Relaxed structures from a DFT study of Gd on Zr's site in ZrO2 (Pca21)

They can include metastable forms and reference structures, such as a clean host or a free molecule. Learned potentials proposed many of the starting structures, and made any amorphous part.

A periodic cell (GdO64Zr31, charge +1), relaxed in r2SCAN with forces of up to 0.60 eV/Å left:
96
Lattice="10.5722 0 0 5.2861 -10.1442 0 5.2861 0 -10.1948" pbc="T T T"
Zr 15.952 -3.834 -10.184
Gd 10.786 -9.066 -10.138
O 9.628 -7.158 -9.673
O 14.647 -9.955 -8.933
O 11.984 -5.29 -8.945
O 17.203 -5.237 -8.911
O 14.622 -4.9 -8.928
O 9.247 -4.79 -8.941
O 6.738 -0.261 -8.876
O 11.937 -0.252 -8.935
O 19.805 -10.015 -8.847
O 8.676 -7.274 -8.511
O 16.65 -7.938 -8.398
O 13.953 -7.293 -8.392
O 11.263 -2.931 -8.375
O 13.93 -2.243 -8.419
O 5.972 -2.888 -8.346
O 8.63 -2.161 -8.349
O 11.327 -8.013 -8.053
Zr 10.469 -6.214 -7.677
Zr 7.765 -3.866 -7.66
Zr 13.06 -3.898 -7.666
Zr 10.382 -1.222 -7.667
Zr 18.274 -9.123 -7.635
Zr 13.078 -8.983 -7.608
Zr 15.679 -6.265 -7.649
Zr 5.112 -1.188 -7.632
O 14.471 -9.968 -6.364
O 6.527 -5.262 -6.398
O 11.815 -5.287 -6.374
O 9.175 -4.897 -6.408
O 14.442 -4.899 -6.394
O 11.799 -0.215 -6.39
O 9.141 -9.969 -6.337
O 6.515 -0.216 -6.344
O 7.23 -7.949 -5.893
O 9.868 -7.249 -5.843
O 15.175 -7.237 -5.797
O 7.24 -2.884 -5.816
O 12.518 -2.893 -5.837
O 4.567 -2.191 -5.836
O 9.869 -2.199 -5.818
O 12.595 -8.016 -5.684
Zr 5.47 -3.866 -5.167
Zr 10.745 -8.95 -5.122
Zr 16.027 -8.957 -5.111
Zr 8.122 -6.267 -5.146
Zr 13.378 -6.256 -5.087
Zr 10.747 -3.887 -5.114
Zr 8.097 -1.175 -5.101
Zr 13.379 -1.203 -5.077
O 6.719 -5.239 -3.876
O 14.64 -4.825 -3.879
O 12.001 -0.142 -3.865
O 9.374 -9.957 -3.819
O 14.644 -9.937 -3.841
O 12.009 -5.251 -3.819
O 9.35 -4.869 -3.847
O 6.714 -0.198 -3.814
O 5.988 -7.939 -3.269
O 11.279 -7.942 -3.279
O 8.638 -7.259 -3.317
O 5.988 -2.885 -3.3
O 11.307 -2.862 -3.29
O 3.35 -2.174 -3.26
O 8.649 -2.18 -3.272
O 13.985 -7.221 -3.193
Zr 5.199 -6.14 -2.738
Zr 7.787 -8.968 -2.563
Zr 13.05 -8.945 -2.59
Zr 10.381 -6.251 -2.592
Zr 7.764 -3.856 -2.574
Zr 13.045 -3.862 -2.553
Zr 5.146 -1.171 -2.564
Zr 10.421 -1.153 -2.581
O 1.346 -0.314 -1.352
O 14.407 -9.962 -1.32
O 9.182 -9.937 -1.27
O 6.45 -5.277 -1.302
O 11.701 -5.194 -1.306
O 3.869 -5.073 -1.332
O 9.106 -4.87 -1.288
O 6.505 -0.157 -1.273
O 7.196 -7.874 -0.811
O 12.554 -7.909 -0.75
O 4.564 -2.233 -0.76
O 9.879 -7.248 -0.746
O 1.973 -2.962 -0.667
O 7.204 -2.887 -0.744
O 9.879 -2.142 -0.738
Zr 13.149 -6.11 -0.053
Zr 10.731 -8.953 -0.014
Zr 8.108 -6.257 -0.027
Zr 5.42 -3.91 -0.006
Zr 2.825 -1.192 -0.027
Zr 8.075 -1.183 -0.035
